First-principles data

- Ba2Ge3 in Imm2: DFT-PBE cell volume per atom 33.6 Å^3/atom
- Ge3Si5C4 in Pm, +1.2% isotropic strain within the (100) plane: DFT-PBE cell volume per atom 14.0 Å^3/atom
- CrTiCN in Cm: DFT-PBEsol cell volume per atom 9.0 Å^3/atom
- Ag8SeS3 in Pm-3m: PET-OMat-S (machine-learned potential) cell volume per atom 20.8 Å^3/atom
- wurtzite ZnSe in P63mc, +0.75% biaxial strain in the (0001) plane: Stillinger-Weber (force field) cell volume per atom 23.0 Å^3/atom; vs observed: unstrained ZnSe (P63mc): volume 22.39 Å³/atom (diffraction)
- bcc Sr: optB88-vdW cell volume per atom 51.5 Å^3/atom; vs observed: Sr (Fm-3m): volume 56.32 Å³/atom (diffraction)
- Ti5TaAl2C4 in P3m1, -1.2% isotropic strain within the (0001) plane: DFT-r2SCAN cell volume per atom 12.5 Å^3/atom
- SrNbO3 in Imma: DFT-PBE cell volume per atom 13.3 Å^3/atom; vs observed: SrNbO3 (Pnma): volume 13.07 Å³/atom (diffraction)
- Si4C in C2/m, at p = 6 GPa: PET-OMAD-S (machine-learned potential) cell volume per atom 15.2 Å^3/atom
- Sn3S2Se in Immm, -3% isotropic strain within the (100) plane: PET-OMAD-S (machine-learned potential) cell volume per atom 23.7 Å^3/atom
- AgBiO2 in P4mm: DFT-PBEsol cell volume per atom 14.9 Å^3/atom
- Ag2CuAl in C2/c: DFT-r2SCAN cell volume per atom 15.2 Å^3/atom
- Mg2YNbO6 in Cc: DFT-r2SCAN cell volume per atom 12.9 Å^3/atom
- face-centered cubic Pt, at p = 4 GPa: PET-OMAD-S (machine-learned potential) cell volume per atom 14.8 Å^3/atom; vs observed: Pt (Fm-3m) at ambient pressure: volume 15.09 Å³/atom (diffraction)
- Sr2ZrFeO6 in Fm-3m, -0.8% uniaxial strain parallel to [110]: MACE-MPA-0 (machine-learned potential) cell volume per atom 13.2 Å^3/atom
- LaSbN2I2 in Pmm2, at p = 4 GPa: PBE+D3(BJ) cell volume per atom 24.2 Å^3/atom